Computed values

CaMn2O8 in P-3m1 | r2SCAN+U | magnetization M: 0.0 μ_B/atom
B1 Cu2 S4 Y1 in Ama2 | GGA-PBE | calculated minimum direct energy gap: 1.20 eV
Pd5HgSe in P4/mmm | GGA-PBE | heat of formation: -0.2 eV atom⁻¹
zircon-type europium(III) phosphate | r²SCAN | density ρ: 5.40 g/cm³ | E_compound − E_competing phases: -116 meV per atom | energy of cohesion: 5.79 eV atom⁻¹
ThVF6 in Fm-3m | r2SCAN+U | density ρ: 4.11 g/cm³ | E_compound − E_competing phases: 89 meV per atom
magnesium tungsten oxide in I4₁/amd | r²SCAN | average volume per atom: 13 A^3/atom [experiment: MgWO4 (P2/c): volume = 11.00 Å³/atom (diffraction)]
O5 S1 Si1 in C2/c | a learned potential, on a structure that the potential relaxed and DFT didn't | equilibrium volume V0 from ML force field relaxation only (no DFT relaxation): 9.88 A^3/atom | formation energy from a machine-learning potential on its own relaxed structure without DFT relaxation: -2.026 eV atom⁻¹ | machine-learned force field energy above the hull of competing phases (MLFF-optimised geometry, not optimised by DFT): 47 meV per atom
sodium beryllium phosphate in Cm | HSE06 | average volume per atom: 12 A^3/atom [experiment: NaBePO4 (P21/c): volume = 10.74 Å³/atom (diffraction)]
YMnNi in P21/m | r²SCAN | heat of formation: -0.2 eV atom⁻¹
Co1 Li1 Na2 O4 in P1̄ | r²SCAN | density ρ: 3.77 g/cm³ | E_compound − E_competing phases: 46 meV per atom | energy of cohesion: 3.95 eV atom⁻¹
Ga1 Nb1 Os2 in Fm3̄m | r²SCAN | average volume per atom: 15 A^3/atom
Cr1 K3 Se4 in Fmm2 | r²SCAN | average volume per atom: 31 A^3/atom